{"compound": "Sc3Pt2", "space_group": "P-3m1", "method": "SevenNet-l3i5 (machine-learned potential)", "B0 [GPa]": 85}
{"compound": "lonsdaleite Si", "system": "W_Si, 1 in 36", "method": "HSE06 hybrid DFT", "calculated largest gap near EF [eV]": 0.989, "calculated energy of the lowest unoccupied state relative to the highest occupied state [eV]": 0.989, "total magnetization of the cell [μB]": 2, "maximum atom-resolved spin moment [μB]": 1.387, "measured": "undoped Si (4-layer polytype, P63/mmc): band gap 1.2 eV (optical transmission)"}
{"compound": "AgNCO", "space_group": "Cmcm", "system": "Cr_Ag, 1 in 8", "method": "r2SCAN+rVV10", "total magnetization of the cell [μB]": 4.906, "maximum atom-resolved spin moment [μB]": 3.600}
{"compound": "Rh4PdGa5", "space_group": "P4/mmm", "method": "r2SCAN meta-GGA", "remark": "doubtful: it includes the strain energy of another functional's geometry", "E_form [eV per atom]": -0.68}